Calculated properties

At the GGA-PBE level, B20 RuSi (-0.75% uniaxial strain along [001]) shows an E_strain of 0.456 meV per atom and an axial stress under uniaxial loading (tensile positive) of -1.349 GPa.

According to GGA-PBEsol, hexagonal NiTe (-1.5% biaxial strain in the (0001) plane) has a DOS within ~0.2 eV of EF of 0.587 states/eV per atom, a mean carrier speed at the Fermi energy of 4.989 10⁵ m/s, an E_strain of 5.239 meV per atom and a direction-averaged in-plane stress σip (positive for tension) of -3.143 GPa.

According to HSE06 hybrid DFT, ordered Sc0.6Ga0.4N (I4/mmm) has a calculated Eg^dir of 1.567 eV.

According to DFT-LDA, ZnSnO3 (R3c) (+3% biaxial strain in the (0001) plane, other dimensions held) has a hole effective mass mh* harmonically averaged over directions of 3.183 m₀.

According to AM05, fcc Ti has a DOS within ~0.2 eV of EF of 1.639 states/eV per atom and a mean carrier speed at the Fermi energy of 3.553 10⁵ m/s.

According to SevenNet-0 (machine-learned potential), Fe2CoNi5 (Pmmm) (remark: without LO-TO splitting) has a highest-frequency Γ mode without LO–TO splitting of 281 cm-1.

According to GGA-PBEsol, ordered Sc0.5Ga0.5N (P-6m2) has a ΔHf of -1.10 eV per atom.

At the GGA-PBE level, an ultrathin sheet of InSe shows a valence band maximum below the vacuum level of 5.95 eV.

At the RPBE level, AuBSi (P6_3/mmc) (on the lattice of AgBSi) shows a DOS within ~0.2 eV of EF of 0.178 states/eV per atom.

At the GGA-PBEsol level, Ti12In2TlSn (P-6m2) (+0.75% uniaxial strain along [0001]) shows an average volume per atom of 17.5 Å³/atom.

According to GGA-PBE, ordered PtGe0.5Si0.5 (Pmn2_1) (+0.5% biaxial strain in the (010) plane) has a d_max from Ge to its first coordination shell of 2.996 Å and an out-of-plane strain normal to (010) of -0.576 %.

According to GGA-PBE, Sr2TiMnO6 (P4/mmm) (at 4 GPa) (remark: not the ground state) has a highest spin magnetic moment among all atomic sites of 2.596 μB.

At the revPBE level, Cd4MnSe5 (R3m) (at 2 GPa) shows a net magnetic moment μ of 0.50 μB per atom.

At the r2SCAN meta-GGA level, In3ScAl2N6 (P31m) shows a hole effective mass mh* harmonically averaged over directions of 0.617 m₀, a VRH shear modulus G of 69.26 GPa, an E_Hill of 181.8 GPa, an elastic stiffness constant C11 of 257.5 GPa and an elastic stiffness constant C12 of 124.4 GPa.

At the GGA-PBEsol level, VNbO4 (Cmmm) (-3% uniaxial strain along [100]) shows a DOS within ~0.2 eV of EF of 0.680 states/eV per atom, a spin polarization near EF of 86.19 %, a highest spin magnetic moment among all atomic sites of 1.551 μB, an E_strain of 14.28 meV per atom and an axial stress under uniaxial loading (tensile positive) of -11.97 GPa.

At the GGA-PBE level, Ba2SnTiO6 (P4/mmm) (-2% biaxial strain in the (001) plane) (remark: doubtful) shows a hole effective mass mh* harmonically averaged over directions of 1.354 m₀.

According to GGA-PBEsol, ScTaGeO (P-6m2) has an average volume per atom of 14.2 Å³/atom.

According to GGA-PBEsol, ordered AlP0.5As0.5 (R3m) (+3% biaxial strain in the (0001) plane, other dimensions held) has an E_strain of 21.97 meV per atom and a direction-averaged in-plane stress σip (positive for tension) of 5.140 GPa.

At the GGA-PBEsol level, B2 RuGa (Pm-3m) shows a mass per unit volume of 10.60 g/cm^3, a mean nearest-neighbor separation of 2.590 Å, an a of 2.991 Å and a mean Ga-site bond distance (CN = 8) of 2.590 Å. Experiment gives RuGa (Pm-3m) a = 3.01 Å (CsCl type).

At the GGA-PBE level, CsCl-type TiCu (started as P4/mmm) shows a net magnetic moment μ of 0.47 μB per atom.

According to WC, YScBN3 (Imm2) has an electron band mass of 0.45 m₀.

According to GGA-PBE, VO2 (I4/m) (at 15 GPa) (remark: doubtful: the average over energy may be far from the value at the Fermi level itself, and can even change the other way) has a DOS within ~0.4 eV of EF of 0.443 states/eV per atom and a spin polarization near EF of 74.90 %.

At the PBE+D3 level, Na2Be3S4 (P-6m2) shows an electron band mass of 0.57 m₀.

At the r2SCAN+rVV10 level, BiI (F-43m) shows an average volume per atom of 51.5 Å³/atom. When BiI (C2/m) is measured, the volume is 39.78 Å³/atom (diffraction).